## Cd3MgSe4 (Cm, monoclinic)
PET-OMAD-S (machine-learned potential) results
volume: 27.7 Å³ per atom

## Zn2RuHf3 (P4/mmm, tetragonal)
r2SCAN results
volume: 17.4 Å³ per atom

## GaLiC (F-43m, cubic)
PBEsol results
volume: 10.0 Å³ per atom

## InAgSn (P4/nmm, tetragonal)
N12 results
volume: 22.5 Å³ per atom

## AuNi2Pt3 (P4/mmm, tetragonal), at a pressure of 5 GPa
AM05 results
volume: 13.5 Å³ per atom

## Au2ZnSiS4 (Pmn21), -1.2% biaxial strain in the (001) plane
r2SCAN results
volume: 20.8 Å³ per atom

## AgAlSn (F-43m)
r2SCAN results
volume: 21.9 Å³ per atom

## FeCo2PdN (P4/mmm)
rVV10 results
volume: 11.4 Å³ per atom

## ZnAlGa2Fe8 (P-1, triclinic)
MACE-MPA-0 (machine-learned potential) results
volume: 12.5 Å³ per atom

## MoP2 (molybdenum diphosphide) (Cmc21, orthorhombic)
PET-OMat-S (machine-learned potential) results
volume: 14.8 Å³ per atom

## Sc2V2O7 (C2/m)
SOGGA results
volume: 12.6 Å³ per atom

## Ag2PdNiO4 (P2/m, monoclinic)
PBEsol results
volume: 12.4 Å³ per atom

## InAu2Sr (R-3m, rhombohedral)
SOGGA11 results
volume: 27.6 Å³ per atom

## HfTi5CN5 (P3m1, trigonal)
GFN1-xTB (tight binding) results
volume: 9.5 Å³ per atom

## La2Ge2Te (R-3m)
r2SCAN+SOC results
volume: 28.3 Å³ per atom

## kesterite-type CZTSe
r2SCAN+D3(BJ)-ATM results
volume: 22.8 Å³ per atom
measured: Cu2ZnSnSe4 (I-42m): volume = 22.93 Å³/atom (diffraction)

## Ga3InPSb2As (Pmm2, orthorhombic)
r2SCAN results
volume: 26.4 Å³ per atom

## Mg3BN3 (magnesium boron nitride) (P4/mmm, tetragonal), uniaxial [001] strain of -2.4%
PBEsol results
volume: 10.5 Å³ per atom
measured: unstrained Mg3BN3 (P63/mmc): volume = 12.46 Å³/atom (diffraction)

## SnAuZr6 (Pm-3, cubic)
r2SCAN+D3(BJ)+SOC results
volume: 21.1 Å³ per atom

## triclinic CaGe2O5, (100) biaxial strain, ε = -1%
HISS results
volume: 11.1 Å³ per atom
measured: unstrained CaGe2O5 (P-1): volume = 11.35 Å³/atom (diffraction)

## Sr2Ga2Al (Immm)
HSE12s results
volume: 28.5 Å³ per atom

## Al2Co (Fm-3m, cubic)
HISS results
volume: 14.4 Å³ per atom

## Sn3PbTeSe3 (Amm2, orthorhombic)
r2SCAN results
volume: 29.7 Å³ per atom

## Sn2GaAlZn4Ba2 (Amm2, orthorhombic)
GAM results
volume: 25.4 Å³ per atom

## PbFe5 (P-3m1, trigonal)
PET-OMat-S (machine-learned potential) results
volume: 13.7 Å³ per atom

## AlPd2Y (P63/mmc, hexagonal), at a pressure of 9 GPa
optB86b-vdW results
volume: 17.3 Å³ per atom

## Ga2Mg (P6/mmm, hexagonal)
r2SCAN results
volume: 18.1 Å³ per atom
measured: Ga2Mg (P63/mmc): volume = 19.01 Å³/atom (diffraction)

## β-mercuric sulfide (F-43m, cubic), uniaxial [001] strain of -0.5%
optPBE-vdW results
volume: 27.4 Å³ per atom
measured: unstrained HgS (F-43m): volume = 25.05 Å³/atom (diffraction)

## Nb6C2ON3 (Cm), +1.2% biaxial strain in the (001) plane
r2SCAN results
volume: 11.9 Å³ per atom

## MgFeO2 (I41/amd)
OFR2 results
volume: 9.4 Å³ per atom

## GaIn2As3 (P3m1, trigonal)
PET-OMat-S (machine-learned potential) results
volume: 27.7 Å³ per atom

## SnLa2BaO6 (R3, rhombohedral)
MACE-MPA-0 (machine-learned potential) results
volume: 17.5 Å³ per atom